1. Ba2AlTaO6 (space group P4/mmm): r2SCAN+D3(BJ)-ATM calculated band gap 1.3 eV
2. ordered In0.5Ga0.5N (space group R3m, No. 160), +1% strain applied along the [0001] axis: PW91 calculated band gap 0.3 eV; vs measured: In0.5Ga0.5N (alloy, wurtzite, P63mc): band gap = 1.75 eV (film, 295 K, optical absorption)
3. PbSi3O8 (space group C2, No. 5): HSE06@PBE calculated band gap 3.7 eV
4. RbAu5 (space group P6/mmm, No. 191): DFT-LDA calculated band gap 0.0 eV
5. TiReS3Se (space group P3m1, No. 156): r²SCAN calculated band gap 0.0 eV
6. ordered In0.2Ga0.8As (space group I-4, No. 82): DFT-LDA (remark: doubtful: the gap is so narrow that the bands may be crossed or inverted) calculated band gap 0.0 eV; vs measured: In0.2Ga0.8As (alloy, F-43m): band gap = 1.13 eV (film, 300 K, direct, epitaxial single crystal on (100) GaAs, n = 1e17 to 1e18 cm-3, electroreflectance)
7. Ru2MoSi6 (space group I4/mmm, No. 139): SCAN calculated band gap 0.0 eV
8. B27 TiSi, -1.5% strain applied along the [100] axis: DFT-LDA calculated band gap 0.0 eV; vs measured: unstrained TiSi (Pnma): band gap = 0 eV (metallic, no gap)